First-principles data

r2SCAN meta-GGA run on tetragonal BaO2 (I4/mmm) finished: cell volume per atom = 17 Å³ per atom; vs observed: volume = 16.52 Å³/atom (diffraction)
r2SCAN meta-GGA run on TiCrCo2Sb2 (R3m) (remark: doubtful: it includes the strain energy of another functional's geometry) finished: E_form = -0.3 eV per atom
DFT (PBE) run on Ba2AgAuBi2 (P-6m2), 1 + 1 superlattice finished: D(E) averaged from about 0.4 eV below to about 0.4 eV above EF = 0.110 states/eV per atom, VRH shear modulus G = 21.56 GPa, modulus of elasticity (Hill average) = 54.05 GPa, Poisson's ratio νH in the Hill approximation = 0.254, polycrystalline longitudinal sound velocity = 2.839 km s⁻¹, speed of sound (shear waves, polycrystal) = 1.631 km s⁻¹
DFT-LDA run on hexagonal close-packed magnesium finished: D(E) averaged from about 0.4 eV below to about 0.4 eV above EF = 0.413 states/eV per atom
DFT (PBE) run on zincblende Si0.5Ge0.5 (F-43m) finished: compression modulus = 74 GPa
r2SCAN meta-GGA run on Ga4PAsBiSb (Cm), 1 + 1 superlattice finished: cell volume per atom = 26 Å³ per atom
PBE+D3(BJ) run on tungsten disulfide (WS2), free-standing 2D crystal, two layers, turned 180°, S over W finished: ionization potential = 5.3 eV
SevenNet-l3i5 (machine-learned potential) run on antifluorite sodium selenide (Fm-3m) finished: E_form = -1.1 eV per atom; vs observed: formation enthalpy = -343 kJ/mol (reaction calorimetry in liquid ammonia)